When orthorhombic VNbO<sub>4</sub> (No. 44) is calculated with DFT (PBEsol), the atomic volume is 17.5 Å3/atom.

When Th2CoAu3 (P-6m2) is calculated with DFT (r2SCAN), the atomic volume is 22.2 Å3/atom.

We ran DFT (r2SCAN) on rhombohedral LaAl<sub>2</sub>GaO<sub>6</sub> (No. 146) and found that its atomic volume is 10.4 Å3/atom.

When Zr2TaC3 (I4/mmm) is calculated with DFT (PBEsol), the atomic volume is 12.1 Å3/atom.

When orthorhombic Fe<sub>4</sub>Ni (No. 69) is calculated with EAM (force field), the atomic volume is 11.7 Å3/atom.

When orthorhombic GaAl<sub>4</sub>P<sub>3</sub>As<sub>2</sub> (No. 44) is calculated with PET-OMAD-S (machine-learned potential), the atomic volume is 21.3 Å3/atom.

We ran DFT (PBE) on rhombohedral GeC<sub>3</sub>Si<sub>12</sub> (No. 146) and found that its atomic volume is 14.9 Å3/atom.

We ran PET-OMat-S (machine-learned potential) on delta′-LiAl3 (Pm-3m) and found that its atomic volume is 16.3 Å3/atom.

When triclinic Zn<sub>4</sub>SiGe<sub>3</sub>N<sub>8</sub> (No. 1) is calculated with PET-MAD-S 1.6 (machine-learned potential), the atomic volume is 11.7 Å3/atom.

When orthorhombic GeSiO<sub>4</sub> (No. 20) is calculated with DFT (PBE), the atomic volume is 15.2 Å3/atom.

Experimentally, CaRuO3 (Pnma) has a volume of 11.29 Å³/atom (diffraction). When CaRuO3 (I4/mcm) is calculated with MACE-MPA-0 (machine-learned potential), the atomic volume is 11.8 Å3/atom.

In the lab, AuSn4 (Aea2) shows a volume of 24.84 Å³/atom (diffraction). We ran DFT (PBE) on eta-AuSn<sub>4</sub> (No. 68) and found that its atomic volume is 26.3 Å3/atom.

Experimentally, Co (P63/mmc) has a volume of 11.08 Å³/atom (diffraction). When hcp Co (P63/mmc) is calculated with PET-OMat-S (machine-learned potential), the atomic volume is 10.8 Å3/atom.

When TaNb (Pm-3m) is calculated with DFT (r2SCAN), the atomic volume is 18.0 Å3/atom.

When trigonal Co<sub>2</sub>AlPb<sub>2</sub> (No. 164) is calculated with EAM (force field), the atomic volume is 21.7 Å3/atom.

Experiment gives CaGaGeH (P3m1) a volume of 17.90 Å³/atom (diffraction). We ran SevenNet-l3i5 (machine-learned potential) on CaGaGeH (P3m1) and found that its atomic volume is 18.0 Å3/atom.

When chalcopyrite ZnSiP<sub>2</sub> (No. 122) is calculated with DFT (PBE), the atomic volume is 19.5 Å3/atom.

When monoclinic Fe<sub>3</sub>CoPdNi (No. 8) is calculated with PET-OMat-S (machine-learned potential), the atomic volume is 12.2 Å3/atom.

As measured, CdTe (F-43m) has a volume of 34.01 Å³/atom (diffraction). When hexagonal CdTe is calculated with PET-OMat-S+D3(BJ) (machine-learned potential), the atomic volume is 34.7 Å3/atom.

We ran DFT (PBE) on trigonal CdHg<sub>2</sub>SeTe<sub>2</sub> (No. 156) and found that its atomic volume is 34.4 Å3/atom.

In experiments on ZnO (P63mc), the volume is 11.90 Å³/atom (293 K, diffraction). We ran DFT (PBEsol) on B3 ZnO and found that its atomic volume is 11.8 Å3/atom.

When tetragonal RbNaH<sub>2</sub> (No. 123) is calculated with PET-MAD-S 1.6+D3(BJ) (machine-learned potential), the atomic volume is 20.8 Å3/atom.

We ran DFT (PBE) on Ga4AsPSb2 (Pm) and found that its atomic volume is 25.9 Å3/atom.

When Ti2MoAl (Fm-3m) is calculated with PET-OMat-S (machine-learned potential), the atomic volume is 16.0 Å3/atom.